Simulation summary

| Crystal | observed | Method | Remark | Spin moment of Cu [μB] |
|---|---|---|---|---|
| dolerophanite (copper(II) oxysulfate) | ordered moment 0.86 μB (monoclinic dolerophanite, for Cu, 1.5 K, neutron powder diffraction) | MS2 | - | 0.68 |
| green phase BaTm2CuO5 | - | r²SCAN+rVV10 | 4f moments left out | 0.63 |